Simulation summary

As measured, ZnFe2O4 (Fd-3m) has a smallest direct gap of 2.3 eV (spinel, optical). Calculations on spinel ZnFe2O4 (No. 227) (based on the r²SCAN + U crystal structure) with G0W0 from r2SCAN yield a calculated minimum direct energy gap of 2.38 eV. Calculations on LiClO4 (No. 62) with r2SCANh yield a calculated minimum direct energy gap of 8.24 eV. Calculations on RbPSe6 (No. 29) (lattice parameters and atomic positions from r2SCAN+rVV10) with HSE06 yield a calculated minimum direct energy gap of 2.71 eV. Experimentally, Tl3AsSe3 (R3m) has a band gap of 1.3 eV. Calculations on Tl3AsSe3 (R3m) (on the r2SCAN+rVV10 structure) with DD-r2SCANH with spin-orbit coupling yield a calculated minimum direct energy gap of 1.07 eV. In the lab, NaF (Fm-3m) shows a band gap of 11.5 eV. With G0W0 from r2SCAN, we obtain for rock salt NaF (No. 225) (geometry: r2SCAN) a calculated minimum direct energy gap of 11.82 eV. Experiment gives Ba3Zr2S7 (P42/mnm) a band gap of 1.28 eV (single crystal, 295 K, photoluminescence peak). With B3LYP, we obtain for Ruddlesden-Popper Ba3Zr2S7 (No. 136) a calculated minimum direct energy gap of 2.20 eV. When Bi2S3 (Pnma) is measured, the smallest direct gap is 1.7 eV (electrodeposited film). With vdW-DF-cx, we obtain for bismuthinite (Bi2S3) (Pnma) a calculated minimum direct energy gap of 1.24 eV. Measurements on Ba3GeS5 (Pnma) find a band gap of 3.0 eV (orthorhombic, single crystal). With revPBE+D3, we obtain for Ba3GeS5 (No. 62) a calculated minimum direct energy gap of 2.20 eV. With LC-ωPBE, we obtain for KBaB5O9 (P21/c) (on the r2SCAN structure) a calculated minimum direct energy gap of 12.43 eV. Calculations on NaCl-type BaTe (lattice parameters and atomic positions from r2SCAN+rVV10) with QSGW with the vertex yield a calculated minimum direct energy gap of 3.52 eV. In the lab, LuN (Fm-3m) shows a smallest direct gap of 1.55 eV (optical absorption edge). Calculations on LuN (Fm-3m) with HSE06+D3 yield a calculated minimum direct energy gap of 1.51 eV. In experiments on AlP (F-43m), the smallest direct gap is 3.62 eV (experimental value from Madelung's handbook). Calculations on B3 AlP with HSEsol yield a calculated minimum direct energy gap of 4.19 eV. Calculations on antifluorite K2O (No. 225) with HSEsol yield a calculated minimum direct energy gap of 3.79 eV. In the lab, CsI (Pm-3m) shows a band gap of 6.2 eV. Calculations on CsCl-type CsI (Pm-3m) (on the r2SCAN+rVV10 structure) with CAM-B3LYP yield a calculated minimum direct energy gap of 7.80 eV. When MnP4 (monoclinic 8-layer (8L), C2/c) is measured, the band gap is 0.28 eV (single crystal, thermal gap, twice the resistivity activation energy, resistivity vs temperature). With r2SCANh, we obtain for 2-MnP4 (No. 2) (geometry: r2SCAN) a calculated minimum direct energy gap of 1.42 eV. Calculations on BiCdO2Cl (P21/m) (on the r2SCAN+rVV10 structure) with DD-RSH-CAM with spin-orbit coupling yield a calculated minimum direct energy gap of 5.04 eV.